Simulation summary

compound, symmetry, case, theory, remark, enthalpy of formation [eV per atom], observed
SiSe2, P21/c, -, DFT-PBEsol, doubtful: it includes the strain energy of another functional's geometry, -0.37, "SiSe2 (Ibam): formation enthalpy -180 kJ/mol, or -0.61 eV/atom (298 K, thermochemical tables)"
FeCo4Pd3Pt3Cu, "Pm, no. 6", -, MACE-MPA-0 (machine-learned potential), -, -0.06, -
Ti2WAl, "P4/mmm, no. 123", -, DFT (LDA), doubtful: it includes the strain energy of another functional's geometry, -0.30, -
Sn2Cd2PbSeTe4, "Cmmm, no. 65", -, mBEEF, doubtful: it includes the strain energy of another functional's geometry, -0.31, -
SrAu3Sn3, "Pmmn, no. 59", -, DFT-PBEsol, -, -0.47, -
TaIrCu4, "F-43m, no. 216", -, DFT (r2SCAN), -, -0.17, -
VNi5, "Cmmm, no. 65", -, OFR2, doubtful: it includes the strain energy of another functional's geometry, -0.17, -
MgLaIrGe2, "I-4m2, no. 119", -, BEEF-vdW, doubtful: it includes the strain energy of another functional's geometry, -0.63, -
pyrochlore Lu2Ti2O7, "Fd-3m, no. 227", -, DFT (r2SCAN), -, -3.65, -
Zr4SnSe10, "C2/m, no. 12", -, rVV10, -, -1.09, -
CsAgCl2, "P4/nmm, no. 129", -, DFT (r2SCAN), -, -1.46, -
Pb2Sn2SeS2Te, "Amm2, no. 38", -, r2SCAN+rVV10+SOC, -, -0.48, -
ordered In0.5Ga0.5Sb, "Pmc2_1, no. 26", -, r2SCAN+SOC, doubtful: it includes the strain energy of another functional's geometry, -0.21, -
LuMoN3, "R3c, no. 161", -, SevenNet-0 (machine-learned potential), -, -0.91, -
B2 LaTl, -, -, DFT-PBEsol, -, -0.46, -
Hf2CrB6, "P6/mmm, no. 191", -, DFT (r2SCAN), doubtful: it includes the strain energy of another functional's geometry, -0.77, -
Mg2Cd3S3Te2, "R3m, no. 160", -, SCAN+rVV10, doubtful: it includes the strain energy of another functional's geometry, -0.88, -
MnV2S6, "C2/m, no. 12", "ultrathin sheet, 1 layer", r2SCAN+D3(BJ), doubtful: it includes the strain energy of another functional's geometry, -0.85, -
ordered Ta0.2Nb0.8Ru, "P4/m, no. 83", -, hybrid DFT (HSE06), doubtful: it includes the strain energy of another functional's geometry, -0.41, -
Cs4Sb2O5, "Cm, no. 8", -, DFT-PBEsol, -, -1.56, -
Si4CGe3, "Cm, no. 8", -, DFT (LDA), doubtful: it includes the strain energy of another functional's geometry, 0.24, -
BeZn2Te3, "P3m1, no. 156", -, hybrid DFT (HSE06), -, -0.54, -
Cu3P, P63cm, -, DFT (r2SCAN), -, -0.04, "formation enthalpy -36.2 kcal/mol, or -0.392 eV/atom (298 K)"
TiMoN, "P4/nmm, no. 129", -, DFT (LDA), doubtful: it includes the strain energy of another functional's geometry, -1.34, -
Pt2AuZn6, "C2/m, no. 12", -, PET-MAD-S 1.6 (machine-learned potential), -, -0.37, -
Y2AlN3, "C2/m, no. 12", -, DFT (r2SCAN), -, -1.55, -
Bi2Sb2S3Te3, "Pm, no. 6", "ultrathin sheet, 1 layer", r2SCAN+D3(BJ)+SOC, -, -0.16, -
In2HfO5, "Cmcm, no. 63", -, DFT-PBEsol, -, -2.29, -
Y3NiAl3Ge2, P-62m, -, PET-OMat-S (machine-learned potential), -, -0.78, -
Zn6InGa8, "R-3, no. 148", -, DFT (LDA), doubtful: it includes the strain energy of another functional's geometry, 0.12, -
LaBi3In4O12, "Pm, no. 6", -, DFT (r2SCAN), -, -1.88, -
Cs2TeI4, "I4/mmm, no. 139", -, PBEsol+D3(BJ), doubtful: it includes the strain energy of another functional's geometry, -1.25, -